Simulation summary

DFT (PBEsol) run on Ca3AsClBr2 (#123) finished: volume = 28 A^3/atom
DFT (PBEsol) run on Pb3Hg2Sn3S8 (#8) finished: calculated lowest direct bandgap = 0.266 eV
DFT (PBEsol) run on L12 TiIr3, at p = 6 GPa finished: volume = 14 A^3/atom [experiment: TiIr3 (Pm-3m) at ambient pressure: volume = 14.36 Å³/atom (diffraction)]
optB86b-vdW run on MgAg5P (#123) finished: calculated energy gap = 0.0 eV
RS-DDH run on C30H36Br2N2S4 (#2) finished: calculated energy gap = 2.3 eV
DFT (PBEsol) run on CaRuC (#129) finished: ΔE_f = 0.1 eV/atom
rVV10 run on C8H6N2O2S4 (#2), at p = 1.5 GPa finished: hole effective mass (harmonic mean over directions) = 0.573 m0
DFT (r2SCAN) run on Fe2InTaO6 (#146) finished: ΔE_f = -2.0 eV/atom
SevenNet-0 (machine-learned potential) run on RuIrNi3Al5 (#8) (remark: without LO-TO splitting) finished: highest optical phonon frequency at Γ = 338 cm-1
DFT (r2SCAN) run on Cd2GeSe4 (#42) finished: volume = 29 A^3/atom
hybrid DFT (HSE06) run on Nb2SbO7F (Cmmm), -1.5% biaxial strain in the (001) plane finished: volume = 12 A^3/atom
DFT (PBEsol) run on Ga4NP2As (Pmm2) finished: calculated lowest direct bandgap = 0.182 eV
DFT (PBEsol) run on Nb3Ni4 (#139), -0.75% (110) biaxial strain finished: volume = 13 A^3/atom
DFT (r2SCAN) run on BaPtPb3 (#107) finished: elastic constant C44 = 14.98 GPa, ν_H = 0.365, aggregate compressional wave velocity V_P = 2.707 km s⁻¹, shear sound speed (polycrystalline) = 1.248 km s⁻¹, Debye temperature Θ_D from the average sound velocity = 134.7 K
r²SCAN+D3(BJ) run on CBrAs (#160), -0.5% (0001) biaxial strain finished: volume = 29 A^3/atom
DFT (r2SCAN) run on YBiO4 (#141), -1.6% (001) biaxial strain finished: lattice strain perpendicular to the (001) planes = 1.060 %
hybrid DFT (HSE06) run on LiSe (Cmce) (remark: doubtful) finished: hole effective mass (harmonic mean over directions) = 0.571 m0
MS1 run on Sn4Pb4SeSTe6 (#2) finished: calculated lowest direct bandgap = 0.256 eV
hybrid DFT (HSE06) run on Ti2TaSn (#131), +1% (001) biaxial strain finished: volume = 18 A^3/atom
PBEsol+SOC run on CdZnTe2 (#115), uniaxially strained by +3% along [110] finished: calculated lowest direct bandgap = 0.351 eV
vdW-DF-cx run on Os4O5 (Cmcm) finished: calculated energy gap = 0.0 eV
PET-MAD-S 1.6 (machine-learned potential) run on La3AsS (#11) (remark: without LO-TO splitting) finished: highest optical phonon frequency at Γ = 264 cm-1
SevenNet-l3i5 (machine-learned potential) run on InAl4PSb4 (I-4) finished: ΔE_f = -0.2 eV/atom
DFT (PBEsol) run on GaAl6NAs6 (#8), uniaxially strained by -1.2% along [100] finished: volume = 20 A^3/atom